Compound; Space group; System; Functional; Remark; Result; experimental value
ordered W0.75Mo0.25Se2; Imm2, no. 44; (010) biaxial strain, ε = +0.8%; PBE+D3(BJ); -; "longest W–neighbour distance in the first coordination sphere 2.541 Å; relative change in the (010) interplanar spacing -0.307 %"; -
Zn2ScTe3Cl; P-6m2, no. 187; -; DFT (PBEsol); doubtful: the gap is so narrow that the bands may be crossed or inverted; computed VBM–CBM gap 0.0 eV; -
erbium nickel silicide ErNi2Si2; I4/mmm, no. 139; (100) biaxial strain, ε = +3%; CHGNet 0.3.0 (machine-learned potential); -; average volume per atom 15 Å3/atom; unstrained ErNi2Si2 (I4/mmm): volume 14.84 Å³/atom (295 K, diffraction)
lithium disulfide; P6_3/mmc, no. 194; -; DFT (PBEsol); -; average volume per atom 16 Å3/atom; -
ordered Mg0.5Zn0.5O; P3m1, no. 156; at a pressure of 1.5 GPa; SevenNet-l3i5 (machine-learned potential); -; average volume per atom 12 Å3/atom; -
titanium iron aluminum boride Ti3FeAl2B; Fd-3m, no. 227; -; DFT (PBE); -; total magnetic moment per atom 0.0 μB per atom; -
hafnium silicate; Cmmm, no. 65; -; PET-OMAD-S (machine-learned potential); -; average volume per atom 10 Å3/atom; HfSiO4 (I41/amd): volume 10.73 Å³/atom (diffraction)
ordered NaAgSe0.5Te0.5; P4mm, no. 99; -; DFT (PBEsol); -; "Hill-averaged shear modulus G_H 15.07 GPa; modulus of elasticity (Hill average) 39.79 GPa; elastic stiffness coefficient c11 67.38 GPa; elastic stiffness coefficient c12 14.60 GPa; elastic stiffness coefficient c13 27.69 GPa; elastic stiffness coefficient c33 57.77 GPa"; -
strontium aluminum titanium oxide SrAl2TiO6; R32, no. 155; at a pressure of 2.5 GPa; SevenNet-0+D3(BJ) (machine-learned potential); -; average volume per atom 10 Å3/atom; -
MoSSe; P6_3mc, no. 186; -; DFT (r2SCAN); -; computed VBM–CBM gap 0.8 eV; MoSSe (Janus 1H monolayer, P3m1): optical gap 1.75 eV (monolayer, 77 K, photoluminescence)
intermetallic Lu9W4Mn; P6_3/mmc, no. 194; -; DFT (PBE); -; average volume per atom 23 Å3/atom; -
δ-tungsten mononitride; -; -; DFT (PBE); -; "D(E) averaged from about 0.2 eV below to about 0.2 eV above E_F 0.519 states/eV per atom; average v_F 6.978 10⁵ m/s"; -